Simulation summary

## ordered Mg0.25Zn0.75O (P3m1), under uniaxial strain of +3% in the [0001] direction
PBEsol results
remark: without LO-TO splitting
highest-frequency Γ mode without LO–TO splitting: 584 cm^-1

## Hf3TiVN5 (Imm2)
PET-MAD-S 1.6 (machine-learned potential) results
remark: without LO-TO splitting
highest-frequency Γ mode without LO–TO splitting: 585 cm^-1

## ordered AlSe0.5S0.5, 2D slab, biaxial strain ε_∥ = +2%
LDA results
remark: without LO-TO splitting
highest-frequency Γ mode without LO–TO splitting: 474 cm^-1

## ZrMoSi2 (Pmm2)
LDA results
remark: without LO-TO splitting
highest-frequency Γ mode without LO–TO splitting: 406 cm^-1

## CaZn2O3 (P3m1)
SevenNet-0 (machine-learned potential) results
remark: without LO-TO splitting
highest-frequency Γ mode without LO–TO splitting: 557 cm^-1

## CaZn3S3Se (P3m1)
PBEsol results
remark: without LO-TO splitting
highest-frequency Γ mode without LO–TO splitting: 364 cm^-1

## indium arsenide, +2.4% biaxial strain parallel to (111)
GFN1-xTB (tight binding) results
remark: without LO-TO splitting
highest-frequency Γ mode without LO–TO splitting: 222 cm^-1
experiment: unstrained InAs (zinc blende, F-43m): highest zone-centre phonon = 217.3 cm⁻¹ (300 K, Raman)

## TiGe2S2O4 (P1)
SevenNet-l3i5 (machine-learned potential) results
remark: without LO-TO splitting
highest-frequency Γ mode without LO–TO splitting: 838 cm^-1

## Lu3ZrSe4 (Pm-3m)
PET-OMAD-S (machine-learned potential) results
remark: without LO-TO splitting
highest-frequency Γ mode without LO–TO splitting: 200 cm^-1

## tungsten(VI) oxide (Pm-3m), under uniaxial strain of -3% in the [001] direction
PBEsol results
remark: without LO-TO splitting
highest-frequency Γ mode without LO–TO splitting: 718 cm^-1

## indium nitride, under uniaxial strain of -0.75% in the [1-100] direction
GFN1-xTB (tight binding) results
remark: without LO-TO splitting
highest-frequency Γ mode without LO–TO splitting: 433 cm^-1
experiment: InN (F-43m): highest zone-centre phonon = 457 cm⁻¹ (film, Raman scattering)

## CsO3Cl (R3m), (11-20) in-plane biaxial strain of +1.5%, no out-of-plane cell relaxation
PBE results
remark: without LO-TO splitting
highest-frequency Γ mode without LO–TO splitting: 877 cm^-1

## AgNS3 (R3c)
SevenNet-l3i5 (machine-learned potential) results
remark: without LO-TO splitting
highest-frequency Γ mode without LO–TO splitting: 709 cm^-1

## Sc2AlN3 (I4/mmm), +2% uniaxial strain along [110]
PBE results
remark: without LO-TO splitting
highest-frequency Γ mode without LO–TO splitting: 705 cm^-1

## Sc2GaN3 (Immm)
PBE results
remark: without LO-TO splitting
highest-frequency Γ mode without LO–TO splitting: 578 cm^-1

## Cd4Hg2SSe5 (P3m1)
PET-OMat-S (machine-learned potential) results
remark: without LO-TO splitting
highest-frequency Γ mode without LO–TO splitting: 253 cm^-1

## WRuSi (P-62m)
PBEsol results
remark: without LO-TO splitting
highest-frequency Γ mode without LO–TO splitting: 450 cm^-1

## K2BiNbO6 (Pmm2)
PBEsol results
remark: without LO-TO splitting
highest-frequency Γ mode without LO–TO splitting: 684 cm^-1

## YSc2Al3N6 (C2/m), +1% biaxial strain parallel to (001)
PBEsol results
remark: without LO-TO splitting
highest-frequency Γ mode without LO–TO splitting: 685 cm^-1

## aluminum orthoborate (R-3c), lattice fixed to that of GaBO3
PBEsol results
remark: without LO-TO splitting
highest-frequency Γ mode without LO–TO splitting: 1178 cm^-1

## TiNi3Al8 (C222)
PET-OMat-S (machine-learned potential) results
remark: without LO-TO splitting
highest-frequency Γ mode without LO–TO splitting: 444 cm^-1

## Ta3MoSe6 (R3)
PET-OMAD-S (machine-learned potential) results
remark: without LO-TO splitting
highest-frequency Γ mode without LO–TO splitting: 282 cm^-1

## bismuth telluride, 2D slab, biaxial strain ε_∥ = +2%
PW91 results
remark: without LO-TO splitting
highest-frequency Γ mode without LO–TO splitting: 136 cm^-1

## tellurium-I, under +1.5% shear between [1-100] and [11-20]
PBE+D3(BJ) results
remark: without LO-TO splitting
highest-frequency Γ mode without LO–TO splitting: 128 cm^-1
experiment: unstrained Te (trigonal, P3121): highest zone-centre phonon = 140 cm⁻¹ (300 K, Raman scattering)

## Al2PSb (R3m)
LDA results
remark: without LO-TO splitting
highest-frequency Γ mode without LO–TO splitting: 423 cm^-1

## Hg2SeTe (P-4m2), +5.4% shear strain between [110] and [001]
PBE results
remark: without LO-TO splitting
highest-frequency Γ mode without LO–TO splitting: 136 cm^-1

## Cd2SSe (P-4m2), -1.5% biaxial strain in the (001) plane
PET-OMat-S (machine-learned potential) results
remark: without LO-TO splitting
highest-frequency Γ mode without LO–TO splitting: 243 cm^-1

## AgScO2 (P4/mmm)
PBE+D3(BJ) results
remark: without LO-TO splitting
highest-frequency Γ mode without LO–TO splitting: 529 cm^-1

## cadmium telluride, [111] axis strained by +1%, remaining dimensions unchanged
PET-OMAD-S+D3(BJ) (machine-learned potential) results
remark: without LO-TO splitting
highest-frequency Γ mode without LO–TO splitting: 151 cm^-1
experiment: unstrained CdTe (F-43m): highest zone-centre phonon = 141 cm⁻¹ (Raman scattering)

## Mg2TlInI8 (Cmmm)
SevenNet-0 (machine-learned potential) results
remark: without LO-TO splitting
highest-frequency Γ mode without LO–TO splitting: 215 cm^-1

## Na2Sn2O3 (R-3m)
SevenNet-0 (machine-learned potential) results
remark: without LO-TO splitting
highest-frequency Γ mode without LO–TO splitting: 653 cm^-1

## Zn3BN3 (P4/mmm)
SevenNet-0 (machine-learned potential) results
remark: without LO-TO splitting
highest-frequency Γ mode without LO–TO splitting: 1788 cm^-1